Calculated properties

compound  space group  system  functional  remark  result  experiment
La$_2$ZnHgHf$_2$As$_6$  Pm, No. 6  -  DFT-r2SCAN  -  calculated E$_g$ 0.00 eV  -
WNb$_2$C$_2$Si  P6$_3$/mmc, No. 194  -  DFT-HSE06  without LO-TO splitting  highest phonon wavenumber at q = 0 (without LO–TO splitting) 677 1/cm  -
Sr$_3$NF$_3$  P2$_1$/m, No. 11  -  DFT (LDA)  -  calculated direct gap E$_g$,dir 1.467 eV  -
aluminum antimonide  -  (110) biaxial strain, ε$_∥$ = +2.4%, ε$_⊥$ = 0  DFT-r2SCAN  -  mean nearest-neighbour distance 2.710 Å; minimum first-shell distance around Sb 2.710 Å; maximum first-shell Sb–neighbour separation r$_{max}$ 2.731 Å  -
TiMoC  Pmn2$_1$, No. 31  -  WC  -  N(E) within ~0.2 eV of E$_F$ 0.389 states/eV per atom  -
MoN2  P-6m2  +2.25% biaxial strain in the (0001) plane, other dimensions held  DFT-HSE06  -  calculated direct gap E$_g$,dir 1.565 eV  -
Hf$_3$ZrSn$_2$C$_2$  P3m1, No. 156  -  BLYP  -  V/N 18.4 Å³ per atom  -
SrPt2B2C  I4/mmm  -  DFT-HSE06  doubtful: it includes the strain energy of another functional's geometry  ΔE$_f$ -0.54 eV atom⁻¹  -
Mo5Pt  Cmmm  -  DFT-r2SCAN  -  V/N 15.6 Å³ per atom  -
Ti$_2$MoC  C2/m, No. 12  -  DFT-HSE06  -  N(E) within ~0.2 eV of E$_F$ 0.415 states/eV per atom; mean Fermi speed 4.010 10⁵ m/s  -
Cs$_2$PoBr$_2$Cl$_4$  I4/mmm, No. 139  -  DFT (LDA)  -  CBM effective mass 0.54 m_e  -
Cd2HfZn3  P4/mmm  on the lattice of Mg2HfZn3  DFT-HSE06  -  min. optical phonon freq. at Γ (imag. as negative) 63.22 1/cm  -
Sb$_2$S$_2$Se  R$\bar{3}$m, No. 166  -  HSE06+D3  -  calculated direct gap E$_g$,dir 1.039 eV  Sb2S2Se (alloy, Pnma): band gap = 1.42 eV (film, optical transmission)
Ca$_2$AsP$_3$N$_8$  P1, No. 1  -  DFT-PBEsol  -  low-frequency dielectric constant 11.7  -
Sr$_2$CdBi$_2$  Cmc2$_1$, No. 36  -  DFT-PBEsol  -  min. optical phonon freq. at Γ (imag. as negative) 38.81 1/cm  -
TlHfS2Cl  P21/m  +3% uniaxial strain along [010]  DFT (LDA)  -  calculated E$_g$ 1.31 eV  -